First-principles data

Y2B (R-3m) by rev-vdW-DF2 -> volume per atom 24.6 Å³ per atom
MgCu2SiTe3Se (Cm) by r2SCAN meta-GGA -> volume per atom 26.2 Å³ per atom
EuSi2 (P6/mmm) by HSE06 hybrid DFT (remark: not the ground state; doubtful: it relaxed to a cell whose proportions differ from the given one's by over 8%) -> volume per atom 21.1 Å³ per atom; vs lab value: volume 21.24 Å³/atom (diffraction)
ScCu2GaO4 (P-3m1), +1.5% biaxial strain in the (0001) plane by DFT (PBEsol) -> volume per atom 12.1 Å³ per atom